formula	symmetry	system	method	remark	result	observed
TiSiC$_2$	P$\bar{4}$m2, tetragonal	-1% (110) biaxial strain	DFT-PBEsol	-	bulk modulus 199 GPa	-
LiNO3	R-3c	+0.8% biaxial strain in the (0001) plane	PET-OMAD-S (machine-learned potential)	-	volume 9.6 Å³ per atom	-
Sr4TeSe3	Pm-3m	-	LDA (VWN)	doubtful: it includes the strain energy of another functional's geometry	energy of mixing from SrSe and SrTe in the Fm-3m structure 33.62 meV/atom	-
rutile tin dioxide	P4$_2$/mnm, tetragonal	-3% (001) biaxial strain	DFT-PBEsol	-	strain normal to the (001) plane 2.409 %	-
intermetallic LuTl$_3$	Pm$\bar{3}$m, cubic	-	PET-OMAD-S (machine-learned potential)	-	volume 25.3 Å³ per atom	volume = 24.94 Å³/atom (diffraction)
indium phosphide (InP)	-	-	DFT-PBEsol	-	volume 25.4 Å³ per atom	volume = 25.41 Å³/atom (diffraction)
NiAgCu2	P4/mmm	-	PET-OMat-S (machine-learned potential)	-	volume 13.0 Å³ per atom	-
AlB$_2$P$_3$	Imm2, orthorhombic	-	DFT-PBEsol	-	mean distance from Al to its 4 nearest neighbours 2.319 Å	-